Calculated properties

- W2Re2S7Se (Pm): PBE+D3(BJ) volume 17.4 Å³/atom
- Pt1 Re1 Se2 Te2 (Pm): rev-vdW-DF2 volume 23.0 Å³/atom
- Co5 Nb1 Ru1 Ta1 (Pmm2): PET-MAD-S 1.6 (machine-learned potential) volume 12.2 Å³/atom
- ZrTiN2 (P-6m2), -1.5% biaxial strain in the (0001) plane: PET-OMAD-S (machine-learned potential) volume 10.3 Å³/atom
- ordered Sr0.5Ba0.5ZrO3 (Pmm2): rigid-ion Morse (force field) (remark: doubtful) volume 14.6 Å³/atom
- Ba2RuNbO6 (P4/mmm), +0.8% biaxial strain in the (110) plane: MACE-MPA-0 (machine-learned potential) volume 14.2 Å³/atom
- As3 Ga4 N1 (R3m): GFN1-xTB (tight binding) volume 21.1 Å³/atom
- bismuth antimonide (Fm-3m): DFT (LDA) volume 30.7 Å³/atom
- C2 Nb1 Sb1 (P63mc), external pressure of 1 GPa: r2SCAN+D3(BJ) volume 18.1 Å³/atom
- NiCo2S4 (Fd-3m), -3% uniaxial strain along [001]: DFT-PBEsol volume 13.7 Å³/atom
- Sc4AlN5 (C2/m), -1% biaxial strain in the (010) plane: PET-OMat-S (machine-learned potential) volume 10.8 Å³/atom
- Ru2Ni (P4/nmm): MACE-MPA-0 (machine-learned potential) volume 13.1 Å³/atom
- Ba2 Bi1 Nb1 O6 (P4/mmm), external pressure of 12 GPa: PW91 volume 15.0 Å³/atom
- Al1 As3 Ga2 (Cm): AM05 volume 23.3 Å³/atom
- ordered Cd0.125Hg0.125Zn0.75S (P3m1): PET-MAD-S 1.6 (machine-learned potential) volume 21.0 Å³/atom
- NaMnSb4 (Pnma): DFT-PBE volume 28.1 Å³/atom
- Bi2Se (P-3m1): GFN1-xTB (tight binding) (remark: doubtful: it relaxed to a cell whose proportions differ from the given one's by over 8%) volume 28.5 Å³/atom
- Cd1 Fe2 O6 Sr3 (C2/m), +1.6% equibiaxial strain in (100): DFT-PBE volume 14.8 Å³/atom
- F1 Ta2 (Fmmm): DFT-r2SCAN volume 15.9 Å³/atom
- lithium orthogermanate (Cmcm): rigid-ion Morse (force field) volume 9.8 Å³/atom; vs experiment: volume 9.60 Å³/atom (diffraction)
- FePt2Ni (P4/mmm): DFT-PBE volume 13.7 Å³/atom
- ordered Cd0.5Zn0.5O (P4mm): rVV10 volume 14.1 Å³/atom
- Ge2 Pb1 Si1 (P-4m2): SevenNet-l3i5 (machine-learned potential) volume 27.0 Å³/atom
- F1 Mg2 Mo1 N2 (P-6m2): DFT-PBEsol volume 11.3 Å³/atom
- copper diphosphide (P21/c), -0.5% equibiaxial strain in (010): DFT-PBE volume 16.2 Å³/atom; vs experiment: unstrained CuP2 (P21/c): volume 16.14 Å³/atom (diffraction)
- 51R-silicon carbide (R3m): DFT-PBEsol volume 10.4 Å³/atom; vs experiment: volume 10.34 Å³/atom (51-layer polytype, diffraction)
- ordered Ta0.5Nb0.5O2 (Pmmm), uniaxially strained by +0.5% along [010]: PET-OMat-S (machine-learned potential) volume 12.2 Å³/atom
- N2 V1 Zr1 (P-6m2): r2SCAN+rVV10 volume 10.2 Å³/atom
- Au3 Pd3 Sn2 (Pm): DFT-PBEsol volume 17.2 Å³/atom
- N2 Re1 Zn1 (P63/mmc): DFT-r2SCAN volume 10.5 Å³/atom
- TaWMo2N4 (Pmm2): DFT-PBE volume 10.4 Å³/atom
- ordered CuGa0.5Al0.5O2 (P-3m1), +1% equibiaxial strain in (0001): DFT-PBEsol volume 10.8 Å³/atom